DFT results

Calculations on fluorite-type SrCl2 (space group Fm-3m) with BLYP yield a volume of 30.4 Å³/atom. In the lab, it shows a volume of 28.30 Å³/atom (diffraction).

With HSE06+D3, we obtain for NdPO4 (space group P21/c) an electronic contribution to the dielectric constant of 3.20.

Calculations on CdK$_{3}$B$_{5}$O$_{10}$ (space group P2$_{1}$/c) with B3LYP (remark: it relaxed far from the starting structure) yield a volume of 14.9 Å³/atom. Measurements on it find a volume of 13.75 Å³/atom (296 K, diffraction).

With optB88-vdW, we obtain for γ-Ge$_{3}$N$_{4}$ (space group Fd-3m) a K$_{0}$ of 212 GPa. When it is measured, the bulk modulus is 295 GPa (powder, high-pressure equation of state).

With LAK, we obtain for Cr2N (space group P-31m) a local spin moment on Cr of 2.25 μ_B.

Calculations on YbTe (space group Fm-3m) with B3LYP yield an a of 6.497 angstrom. In experiments on YbTe (Fm-3m), a = 6.359 Å.

With r2SCAN+D4, we obtain for cubic ZrCaO$_{3}$ an a of 4.105 angstrom. In the lab, it shows a = 4.02 Å (diffraction).

Calculations on SnMnPd$_{2}$ (space group Fm-3m) with LDA yield a magnetic moment per atom of 1.00 μB/atom. Experimentally, it has a saturation moment per atom of 1.05 μB (ground state).

With B3LYP, we obtain for CuBaB$_{2}$O$_{5}$ (space group C2) a volume of 13.8 Å³/atom. Measurements on it find a volume of 13.04 Å³/atom (diffraction).

With RPBE, we obtain for B2 TlCl a K$_{0}$ of 15 GPa. When it is measured, the bulk modulus is 24 GPa (adiabatic).

With optB88-vdW, we obtain for seligmannite (CuPbAsS$_{3}$) a computed minimum direct energy gap of 0.77 eV. In the lab, CuPbAsS3 (Pmn21) shows a band gap of 1.33 eV (295 K).

Calculations on Fe$_{2}$BP$_{3}$O$_{12}$ (space group P6$_{3}$/m) with vdW-DF3-opt2 yield a volume of 11.5 Å³/atom. In the lab, it shows a volume of 11.49 Å³/atom (293 K, diffraction).

Calculations on Co2Si (space group Pnma) with revPBE+D3 yield a volume of 10.1 Å³/atom. In the lab, Co2Si (Pnma) shows a volume of 10.89 Å³/atom (diffraction).

Calculations on Ti$_{4}$Sm$_{2}$BaO$_{12}$ (space group Pm) with revPBE+D3 yield an electronic contribution to the dielectric constant of 5.99.

With HSE06+D3, we obtain for AlB2-type TiB2 (space group P6/mmm) a G$_{iso}$ of 307 GPa, a polycrystalline Young's modulus E of 682 GPa, a ν (polycrystalline) of 0.112, a c$_{11}$ of 758 GPa, a c$_{12}$ of 69.5 GPa and a c$_{13}$ of 117 GPa. Experiment gives TiB2 (P6/mmm) a shear modulus of 262.6 GPa (single crystal, 300 K, rectangular parallelepiped resonance), a Young's modulus of 510 GPa (fibre), a Poisson's ratio of 0.11 (polycrystal), a C11 of 690 GPa (hexagonal, single crystal, 298 K), a C12 of 56.5 GPa (single crystal, 300 K, rectangular parallelepiped resonance) and a C13 of 93 GPa (single crystal, dynamic resonance).

Calculations on H-form P$_{4}$O$_{10}$ with revTPSS yield an E$_{form}$ of -1.96 eV atom⁻¹. Experiment gives P4O10 (R3c) a formation enthalpy of -3010 kJ/mol (hexagonal, 298 K).

Calculations on PbO (space group P4/nmm) with BLYP (remark: it relaxed far from the starting structure) yield an a of 4.126 angstrom and a unit cell dimension c of 11.361 angstrom. Experiment gives it a = 3.976, c = 5.023 Å (tetragonal).

With r2SCAN+D3, we obtain for Au (space group Fm-3m) a G$_{iso}$ of 21.7 GPa, a polycrystalline Young's modulus E of 62.2 GPa, a ν (polycrystalline) of 0.438, a c$_{11}$ of 182 GPa, a c$_{12}$ of 158 GPa and a c$_{13}$ of 158 GPa. Experiment gives it a shear modulus of 28.5 GPa (fcc), a Young's modulus of 80 GPa (fcc, 298 K), a Poisson's ratio of 0.412 (treated as isotropic solid), a C11 of 186 GPa (fcc) and a C12 of 157 GPa (fcc, single crystal, 298 K).

Calculations on Heusler Ru2HfSn (space group Fm-3m) with RPBE yield an E$_{form}$ of -0.57 eV atom⁻¹.

Calculations on paraelectric SbSI (space group Pnma) with RPBE (remark: it relaxed far from the starting structure) yield an electronic contribution to the dielectric constant of 4.80. In experiments on SbSI (phase not stated), the electronic permittivity is 10 (along c, 295 K).

Calculations on rock-salt LaSb (space group Fm-3m) with PBEsol yield a volume of 33.6 Å³/atom. Experimentally, it has a volume of 34.35 Å³/atom (diffraction).

Calculations on WB$_{4}$ (space group P6$_{3}$/mmc) with optB88-vdW yield a G$_{iso}$ of 197 GPa, a polycrystalline Young's modulus E of 482 GPa, a ν (polycrystalline) of 0.222, a c$_{11}$ of 541 GPa, a c$_{12}$ of 116 GPa and a c$_{13}$ of 103 GPa.

Calculations on AlB2-type ThSi$_{2}$ with RPBE yield an a of 4.152 angstrom and a unit cell dimension c of 4.180 angstrom. As measured, ThSi2 (P6/mmm) has a = 4.136, c = 4.126 Å (X-ray diffraction).

Calculations on Sr (space group Fm-3m) with rVV10 yield a c$_{33}$ of 15.9 GPa, a c$_{44}$ of 15.3 GPa and a c$_{66}$ of 15.3 GPa. In the lab, it shows a C44 of 9.9 GPa (from measured phonon spectra).